First-principles data

When a sheet of ReWTe3S is calculated with PBEsol, the near-Fermi-level density of states (DOS, window half-width ≈ 0.2 eV) is 0.317 states/eV per atom.
We ran PBE on GePb2C2Sn (P3m1, trigonal) (on the lattice of GeTa2C2Sn) and found that its near-Fermi-level density of states (DOS, window half-width ≈ 0.2 eV) is 0.418 states/eV per atom.
We ran PBE on B2 WMo and found that its near-Fermi-level density of states (DOS, window half-width ≈ 0.2 eV) is 0.522 states/eV per atom, its ⟨v_F⟩ is 6.226 10⁵ m/s, its Voigt–Reuss–Hill shear modulus is 135.7 GPa, its polycrystalline Young's modulus (Hill) is 351.2 GPa, its C11 is 494.9 GPa and its C12 is 178.7 GPa.
When InAuSb2 (R3m) (on the lattice of InGaSb2) is calculated with PBE, the near-Fermi-level density of states (DOS, window half-width ≈ 0.2 eV) is 0.666 states/eV per atom and the ⟨v_F⟩ is 5.666 10⁵ m/s.
We ran r2SCAN on tantalum nitride (P63/mmc, hexagonal) and found that its near-Fermi-level density of states (DOS, window half-width ≈ 0.2 eV) is 0.237 states/eV per atom.
We ran PBE on MnCoNiAl (P4mm, tetragonal) (+1.5% shear strain between [110] and [001]) and found that its near-Fermi-level density of states (DOS, window half-width ≈ 0.2 eV) is 0.482 states/eV per atom, its spin polarisation near the Fermi level is 31.73 % and its largest atomic spin magnetic moment is 3.088 Bohr magnetons.
We ran r2SCAN on SrCu2Ga (R-3m, rhombohedral) (+0.5% uniaxial strain along [0001]) and found that its near-Fermi-level density of states (DOS, window half-width ≈ 0.2 eV) is 0.446 states/eV per atom, its ⟨v_F⟩ is 6.597 10⁵ m/s, its energy difference ΔE with respect to the unstrained lattice is 0.122 meV per atom and its longitudinal stress in uniaxial tension (+) or compression (−) is 0.504 GPa.
When titanium nitride (+3% biaxial strain in the (110) plane, other dimensions held) is calculated with PBE, the near-Fermi-level density of states (DOS, window half-width ≈ 0.2 eV) is 0.461 states/eV per atom, the ⟨v_F⟩ is 6.513 10⁵ m/s, the energy difference ΔE with respect to the unstrained lattice is 33.90 meV per atom and the mean biaxial stress (tension positive) is 17.49 GPa.
When full-Heusler LiIrGa2 (-3% biaxial strain in the (001) plane) is calculated with PBEsol, the near-Fermi-level density of states (DOS, window half-width ≈ 0.2 eV) is 0.384 states/eV per atom, the ⟨v_F⟩ is 7.890 10⁵ m/s and the mean biaxial stress (tension positive) is -1.317 GPa.
We ran PBE on NiSn8Sb (C222, orthorhombic) (remark: doubtful) and found that its near-Fermi-level density of states (DOS, window half-width ≈ 0.2 eV) is 0.547 states/eV per atom.
We ran r2SCAN on A15 V3Sn (Pm-3n, cubic) and found that its near-Fermi-level density of states (DOS, window half-width ≈ 0.2 eV) is 1.426 states/eV per atom.
When VMoZn6 (P4/mmm, tetragonal) is calculated with PBEsol, the near-Fermi-level density of states (DOS, window half-width ≈ 0.2 eV) is 0.306 states/eV per atom.
We ran PBEsol on B2 AuMn (remark: not the ground state) and found that its near-Fermi-level density of states (DOS, window half-width ≈ 0.2 eV) is 0.607 states/eV per atom, its ⟨v_F⟩ is 6.210 10⁵ m/s, its spin polarisation near the Fermi level is -48.29 % and its largest atomic spin magnetic moment is 3.728 Bohr magnetons. In experiments on AuMn (CsCl type, tetragonally distorted at room temperature, P4/mmm), the ordered moment is 4.6 μB (for Mn, extrapolated to 0 K).
We ran WC+SOC on half-Heusler MnPdSb (F-43m, cubic) and found that its near-Fermi-level density of states (DOS, window half-width ≈ 0.2 eV) is 0.268 states/eV per atom, its ⟨v_F⟩ is 7.973 10⁵ m/s and its largest atomic spin magnetic moment is 3.847 Bohr magnetons. Experimentally, MnPdSb (F-43m) has an ordered moment of 3.95 μB (for Mn, XMCD sum rules).
When BiRuO3 (R3c) (+1.5% biaxial strain in the (0001) plane) is calculated with PBE, the near-Fermi-level density of states (DOS, window half-width ≈ 0.2 eV) is 0.695 states/eV per atom, the energy difference ΔE with respect to the unstrained lattice is 5.249 meV per atom and the mean biaxial stress (tension positive) is 4.738 GPa.
When TaMoSe4 (P-6m2) (+1% uniaxial strain along [11-20]) is calculated with rev-vdW-DF2, the near-Fermi-level density of states (DOS, window half-width ≈ 0.2 eV) is 0.443 states/eV per atom.
We ran PBEsol on Hf2NbN3 (I4/mmm) and found that its near-Fermi-level density of states (DOS, window half-width ≈ 0.2 eV) is 0.348 states/eV per atom.
We ran r2SCAN+rVV10 on NbTi3C2Si2 (Pmm2, orthorhombic) (+0.5% biaxial strain in the (010) plane) and found that its near-Fermi-level density of states (DOS, window half-width ≈ 0.2 eV) is 0.603 states/eV per atom.
We ran SCAN on InAlPSb (R3m) (on the lattice of InGaPSb) and found that its near-Fermi-level density of states (DOS, window half-width ≈ 0.2 eV) is 0.044 states/eV per atom.
When CsCl-type TaRu is calculated with PBE, the near-Fermi-level density of states (DOS, window half-width ≈ 0.2 eV) is 1.552 states/eV per atom and the ⟨v_F⟩ is 3.351 10⁵ m/s.
We ran PBE+D3(BJ) on TiMoS2Se2 (P3m1, trigonal) (-1.5% uniaxial strain along [1-100]) (remark: doubtful) and found that its near-Fermi-level density of states (DOS, window half-width ≈ 0.2 eV) is 0.219 states/eV per atom.
When Hf2IrNi (P4/mmm, tetragonal) is calculated with AM05, the near-Fermi-level density of states (DOS, window half-width ≈ 0.2 eV) is 0.818 states/eV per atom and the ⟨v_F⟩ is 3.639 10⁵ m/s.
When Si4C3Ge (Cm, monoclinic) (+2% uniaxial strain along [001], other dimensions held) is calculated with PBEsol, the near-Fermi-level density of states (DOS, window half-width ≈ 0.2 eV) is 0.117 states/eV per atom, the energy difference ΔE with respect to the unstrained lattice is 4.439 meV per atom and the longitudinal stress in uniaxial tension (+) or compression (−) is 5.962 GPa.
When NiH (Fm-3m) is calculated with WC (remark: doubtful), the near-Fermi-level density of states (DOS, window half-width ≈ 0.2 eV) is 0.419 states/eV per atom.
When fluorite-type cobalt disilicide (+2% uniaxial strain along [111]) is calculated with LDA, the near-Fermi-level density of states (DOS, window half-width ≈ 0.2 eV) is 0.341 states/eV per atom, the ⟨v_F⟩ is 7.448 10⁵ m/s, the energy difference ΔE with respect to the unstrained lattice is 3.737 meV per atom and the longitudinal stress in uniaxial tension (+) or compression (−) is 4.727 GPa.
We ran r2SCAN on Ga3As2N5 (I-4m2, tetragonal) and found that its near-Fermi-level density of states (DOS, window half-width ≈ 0.2 eV) is 0.307 states/eV per atom.
When rock-salt tantalum carbide (Fm-3m, cubic) (at 7.5 GPa) is calculated with PBE, the near-Fermi-level density of states (DOS, window half-width ≈ 0.2 eV) is 0.313 states/eV per atom, the ⟨v_F⟩ is 9.649 10⁵ m/s, the direction-averaged Drude plasma frequency is 8.316 eV and the mean ρ_0 × λ over crystal directions is 6.945 10⁻¹⁶ Ω m². In experiments on TaC (Fm-3m) at ambient pressure, the plasma energy is 7.9 eV (fit to optical phase data).
We ran r2SCAN on Y3ScCu4 (Im-3m, cubic) (-3% biaxial strain in the (001) plane) and found that its near-Fermi-level density of states (DOS, window half-width ≈ 0.2 eV) is 0.564 states/eV per atom and its mean biaxial stress (tension positive) is -3.706 GPa.
When FeNiSbI (P3m1, trigonal) is calculated with PBEsol, the near-Fermi-level density of states (DOS, window half-width ≈ 0.2 eV) is 1.008 states/eV per atom, the ⟨v_F⟩ is 2.275 10⁵ m/s, the spin polarisation near the Fermi level is -34.33 % and the largest atomic spin magnetic moment is 1.082 Bohr magnetons.
We ran TPSS on PtReS3Se (P3m1, trigonal) and found that its near-Fermi-level density of states (DOS, window half-width ≈ 0.2 eV) is 0.868 states/eV per atom.
When SrCo2P2 (I4/mmm, tetragonal) is calculated with PBE, the near-Fermi-level density of states (DOS, window half-width ≈ 0.2 eV) is 0.707 states/eV per atom, the spin polarisation near the Fermi level is 29.90 % and the largest atomic spin magnetic moment is 0.305 Bohr magnetons.
We ran PBEsol on CoGa2 (P4/mmm, tetragonal) (on the lattice of AgGa2) and found that its near-Fermi-level density of states (DOS, window half-width ≈ 0.2 eV) is 0.643 states/eV per atom, its ⟨v_F⟩ is 4.178 10⁵ m/s, its spin polarisation near the Fermi level is 16.82 % and its largest atomic spin magnetic moment is 0.177 Bohr magnetons.